Simulation summary

We ran vdW-DF2 on K3B6O10Br [R3m] and found that its formation energy is -2.6 eV per atom.

We ran PBE on Cu2NiSn [Fm-3m] and found that its lattice constant a is 6.079 Å. Measurements on it find a = 5.964 Å (diffraction).